{"compound": "MnSnO3", "space_group": "R3c", "system": "at 2.5 GPa", "method": "GGA-PBEsol", "V/N [Å3/atom]": 11.6, "measured": "MnSnO3 (R-3) at ambient pressure: volume 12.02 Å³/atom (diffraction)"}